Computed values

Q: What does GGA-PBEsol give for monoclinic Mg2CdZn3O6 (space group Cm) (-2.25% uniaxial strain parallel to [001]) (remark: doubtful)?
A: The relative permittivity εr (electronic contribution, averaged over directions) is 4.483 and the orientationally averaged refractive index in the long-wavelength limit is 2.117.

Q: What does GGA-PBE give for wurtzite gallium phosphide (space group P6_3mc) (remark: doubtful)?
A: The relative permittivity εr (electronic contribution, averaged over directions) is 10.33.
When GaP (F-43m) is measured, the electronic permittivity is 9.11.

Q: What does GGA-PBE give for cubic scandium nitride (space group F-43m) (cell parameters taken from GaN)?
A: The relative permittivity εr (electronic contribution, averaged over directions) is 7.079, the orientationally averaged refractive index in the long-wavelength limit is 2.660 and the birefringence (ne − no) is 0.000.
Experiment gives ScN (Fm-3m) an electronic permittivity of 8.3 (film, spectroscopic ellipsometry). Experiment gives unstrained ScN (Fm-3m) a refractive index of 2.46.

Task: estimate the r2SCAN meta-GGA result for wurtzite SnC (space group P63mc) (remark: doubtful).
Answer: relative permittivity εr (electronic contribution, averaged over directions) 9.129 and orientationally averaged refractive index in the long-wavelength limit 3.021

Q: What does GGA-PBE give for trigonal CsAu3AsCl (space group P3m1) (remark: doubtful)?
A: The relative permittivity εr (electronic contribution, averaged over directions) is 9.953.

Task: estimate the r2SCAN meta-GGA result for tetragonal barium tetrafluorostannate (+3% uniaxial strain parallel to [110]).
Answer: relative permittivity εr (electronic contribution, averaged over directions) 3.006 and orientationally averaged refractive index in the long-wavelength limit 1.734

Task: estimate the GGA-PBE result for alpha-quartz silica (space group P3_221).
Answer: relative permittivity εr (electronic contribution, averaged over directions) 2.464
When it is measured, the electronic permittivity is 2.4 (α-quartz).

Task: estimate the GGA-PBE result for orthorhombic titanium orthosilicate (space group Cmmm) (-1.5% uniaxial strain parallel to [100]) (remark: doubtful).
Answer: relative permittivity εr (electronic contribution, averaged over directions) 5.727

Q: What does GGA-PBE give for tetragonal AlBP2 (space group P-4m2) (remark: doubtful)?
A: The relative permittivity εr (electronic contribution, averaged over directions) is 9.863.

Q: What does DFT-LDA give for tetragonal potassium tetrafluoropalladate(II) (space group P4/mmm)?
A: The relative permittivity εr (electronic contribution, averaged over directions) is 2.338 and the orientationally averaged refractive index in the long-wavelength limit is 1.529.

Task: estimate the GGA-PBE result for rhombohedral Li2TaNbS6 (space group R3) (under biaxial strain of +2% in the (0001) plane, other dimensions fixed) (remark: doubtful).
Answer: relative permittivity εr (electronic contribution, averaged over directions) 13.10 and orientationally averaged refractive index in the long-wavelength limit 3.620

Q: What does GGA-PBE give for orthorhombic InAl2PAs2 (space group Imm2) ((010) in-plane biaxial strain of +2.4%) (remark: doubtful)?
A: The relative permittivity εr (electronic contribution, averaged over directions) is 10.74 and the orientationally averaged refractive index in the long-wavelength limit is 3.278.

Q: What does PBEsol+D3(BJ) give for trigonal GaAlP2 (space group P3m1) (pressure: 1 GPa)?
A: The relative permittivity εr (electronic contribution, averaged over directions) is 9.420.

Q: What does PBE+D3(BJ) give for trigonal Al4TeSe2S (space group P3m1) (remark: doubtful)?
A: The relative permittivity εr (electronic contribution, averaged over directions) is 7.079.

Task: estimate the GGA-PBE result for trigonal K2PtC2 (space group P-3m1) (under +1.8% shear between [11-20] and [1-100]) (remark: doubtful).
Answer: relative permittivity εr (electronic contribution, averaged over directions) 8.479 and orientationally averaged refractive index in the long-wavelength limit 2.912

Task: estimate the GGA-PBE result for tetragonal NaLiCl2 (space group P4/mmm) ((001) in-plane biaxial strain of -3%).
Answer: relative permittivity εr (electronic contribution, averaged over directions) 2.707, orientationally averaged refractive index in the long-wavelength limit 1.645 and birefringence (ne − no) 0.006

Q: What does DFT-LDA give for YScInN3 (space group P3m1)?
A: The relative permittivity εr (electronic contribution, averaged over directions) is 9.419 and the orientationally averaged refractive index in the long-wavelength limit is 3.069.

Task: estimate the GGA-PBE result for tetragonal CaPbTe2 (space group P4/mmm) (remark: doubtful).
Answer: relative permittivity εr (electronic contribution, averaged over directions) 15.53 and orientationally averaged refractive index in the long-wavelength limit 3.941

Q: What does GGA-PBE give for orthorhombic WMoO6 (space group Cmm2) (remark: doubtful)?
A: The relative permittivity εr (electronic contribution, averaged over directions) is 5.732 and the orientationally averaged refractive index in the long-wavelength limit is 2.394.

Q: What does GGA-PBEsol give for rock salt cesium chloride?
A: The relative permittivity εr (electronic contribution, averaged over directions) is 2.500, the orientationally averaged refractive index in the long-wavelength limit is 1.581 and the birefringence (ne − no) is 0.000.
Experimentally, CsCl (Fm-3m) has a refractive index of 1.531 (rock-salt, at 656 nm, high-temperature phase). Experimentally, CsCl (Pm-3m) has an electronic permittivity of 2.67 (low temperature).

Q: What does GGA-PBEsol give for monoclinic Al8As7Sb (space group Pm) ((001) in-plane biaxial strain of +1%) (remark: doubtful)?
A: The relative permittivity εr (electronic contribution, averaged over directions) is 10.01 and the orientationally averaged refractive index in the long-wavelength limit is 3.164.

Task: estimate the PBE+D3(BJ) result for α-AlF3 (space group R-3c).
Answer: relative permittivity εr (electronic contribution, averaged over directions) 1.935, orientationally averaged refractive index in the long-wavelength limit 1.391 and birefringence (ne − no) 0.001
Measurements on it find a refractive index of 1.38 (average index).

Task: estimate the DFT-LDA result for rock salt aluminum nitride.
Answer: relative permittivity εr (electronic contribution, averaged over directions) 5.100, orientationally averaged refractive index in the long-wavelength limit 2.258 and birefringence (ne − no) 0.000
When AlN (P63mc) is measured, the electronic permittivity is 4.6 and the refractive index is 2.1 (infrared).

Task: estimate the r2SCAN meta-GGA result for wurtzite AlP (space group P63mc) (+3% uniaxial strain along [11-20]).
Answer: relative permittivity εr (electronic contribution, averaged over directions) 7.405
Experiment gives unstrained AlP (zincblende, F-43m) an electronic permittivity of 7.6 (300 K).